Simulation summary

When MnP-type PdSi [Pnma] is calculated with r2SCAN (remark: doubtful: it includes the strain energy of another functional's geometry), the formation energy is -0.5 eV per atom. Experiment gives it a formation enthalpy of -57.8 kJ/mol.

When monoclinic Ta2WPtSi2Ge2 [Pm] is calculated with PBE, the formation energy is -0.1 eV per atom.

We ran PBE on rhombohedral MgSnO3 (magnesium tin oxide) [R32] and found that its formation energy is -2.1 eV per atom.

We ran r2SCAN on cubic AlSb (aluminum antimonide) [F-43m] and found that its formation energy is -0.3 eV per atom. Experimentally, it has a formation enthalpy of -50.4 kJ/mol.